Calculated properties

Crystal  Symmetry  Case  Theory  Cell volume per atom [Å³/atom]  measured
wurtzite InN  P63mc  +4.5% biaxial strain in the (0001) plane  TPSS  17  unstrained InN (P63mc): volume = 15.39 Å³/atom (diffraction)
Li2MgTl  Fm-3m, cubic  -  PET-OMAD-S (machine-learned potential)  19  volume = 19.68 Å³/atom (diffraction)
Heusler AlHfPd2  Fm-3m, cubic  -  DFT-LDA  16  -
AlB2N2P  I-4m2, tetragonal  biaxial ε_∥ = -1.2%, (001) plane  DFT (PBEsol)  9  -
B2 AlRu  -  at p = 5 GPa  PET-OMAD-S (machine-learned potential)  13  AlRu (Pm-3m) at ambient pressure: volume = 13.39 Å³/atom (diffraction)
GeSe4Sn  I-4, tetragonal  -  MS2  30  -
2H-AgCoO2  P63/mmc  -  DFT (PBEsol)  11  -
w-AlN  -  +3% uniaxial strain parallel to [11-20]  MEAM (force field)  10  unstrained AlN (P63mc): volume = 10.43 Å³/atom (diffraction)
AgAuI2  I4/mcm, tetragonal  -  PET-OMat-S (machine-learned potential)  29  -
chalcopyrite CuInS2  I-42d, tetragonal  -  AM05  21  volume = 21.20 Å³/atom (diffraction)
gamma-AlTi  P4/mmm, tetragonal  biaxial ε_∥ = +3%, (001) plane  DFT-LDA  16  -
NbPtRuTi  P4mm, tetragonal  -  DFT (PBEsol)  15  -